Task: estimate the PET-OMat-S (machine-learned potential) result for Sr3Zn3BiAs2H3 in R3 (at 5 GPa).
Answer: average volume per atom 18.5 A^3/atom

Q: What does AM05 give for CdAs<sub>2</sub> (cadmium diarsenide) in I4<sub>1</sub>22, no. 98 (at 4.5 GPa)?
A: The average volume per atom is 22.8 A^3/atom.

Q: What does SevenNet-0 (machine-learned potential) give for CdO (cadmium oxide) in Pm-3m, no. 221?
A: The average volume per atom is 12.5 A^3/atom.
Experiment gives CdO (Fm-3m) a volume of 12.94 Å³/atom (diffraction).

Task: estimate the MACE-MPA-0 (machine-learned potential) result for ScLuNa<sub>2</sub>SeS<sub>3</sub> in Pm, no. 6.
Answer: average volume per atom 22.0 A^3/atom

Q: What does DFT (r2SCAN) give for ZnAgSb in P4/nmm?
A: The average volume per atom is 20.5 A^3/atom.

Q: What does PET-OMAD-S (machine-learned potential) give for ordered Ga<sub>0.5</sub>Al<sub>0.5</sub>P in R-3m, no. 166 ((0001) biaxial strain, ε = +3%)?
A: The average volume per atom is 21.5 A^3/atom.

Q: What does DFT (r2SCAN) give for AlGa<sub>2</sub>Ir<sub>3</sub> in P4/mmm, no. 123?
A: The average volume per atom is 13.7 A^3/atom.

Task: estimate the DFT-PBEsol result for Ta2O5 in Pmmn (+3% uniaxial strain along [010]).
Answer: average volume per atom 13.9 A^3/atom
Experiment gives unstrained Ta2O5 (Pmmm) a volume of 12.73 Å³/atom (diffraction).

Task: estimate the DFT (r2SCAN) result for WC2 in R-3m.
Answer: average volume per atom 9.2 A^3/atom

Q: What does AM05 give for ZnNi<sub>2</sub>Sc<sub>3</sub> in P4/mmm, no. 123?
A: The average volume per atom is 16.2 A^3/atom.

Q: What does SevenNet-0 (machine-learned potential) give for Cu<sub>2</sub>Pd in P-3m1, no. 164?
A: The average volume per atom is 13.3 A^3/atom.

Q: What does DFT-PBEsol give for NiPtIr<sub>2</sub> in I-4m2, no. 119 ((001) biaxial strain, ε = -0.75%)?
A: The average volume per atom is 13.3 A^3/atom.

Q: What does N12 give for rock-salt CaO in Fm-3m (+1.6% biaxial strain in the (111) plane)?
A: The average volume per atom is 13.8 A^3/atom.
Experiment gives unstrained CaO (Fm-3m) a volume of 13.92 Å³/atom (298 K, diffraction).

Task: estimate the WC result for InPdY in P-62m, no. 189.
Answer: average volume per atom 21.3 A^3/atom

Task: estimate the MACE-MPA-0 (machine-learned potential) result for AuMnO2 in C2/m (remark: not the ground state).
Answer: average volume per atom 13.4 A^3/atom

Q: What does DFT-PBEsol give for Cu3Se2 in R32?
A: The average volume per atom is 16.2 A^3/atom.
As measured, Cu3Se2 (P-421m) has a volume of 17.56 Å³/atom (diffraction).

Task: estimate the rev-vdW-DF2 result for NbWRu6Si4 in I4/mmm (at 2 GPa).
Answer: average volume per atom 13.4 A^3/atom

Q: What does DFT (r2SCAN) give for Fe<sub>2</sub>LuSi<sub>2</sub> in I4/mmm, no. 139?
A: The average volume per atom is 14.2 A^3/atom.

Q: What does HSE12s give for delafossite CoPdO<sub>2</sub> in R-3m, no. 166 (uniaxial strain ε = +1.5% along [0001])?
A: The average volume per atom is 10.1 A^3/atom.

Q: What does DFT-PBEsol give for Al<sub>2</sub>CuIr in P4/mmm, no. 123?
A: The average volume per atom is 13.1 A^3/atom.

Task: estimate the DFT-PBEsol result for InIr<sub>2</sub>Ge in P4/mmm, no. 123.
Answer: average volume per atom 15.4 A^3/atom

Q: What does DFT-PBEsol give for ordered TiSi<sub>0.75</sub>Ge<sub>0.25</sub>Te in I-42m, no. 121?
A: The average volume per atom is 18.6 A^3/atom.

Q: What does PET-OMat-S (machine-learned potential) give for Al<sub>2</sub>Ti<sub>3</sub> in R-3m, no. 166?
A: The average volume per atom is 16.6 A^3/atom.

Q: What does PET-OMat-S (machine-learned potential) give for Ta2W3Mo in Amm2?
A: The average volume per atom is 16.7 A^3/atom.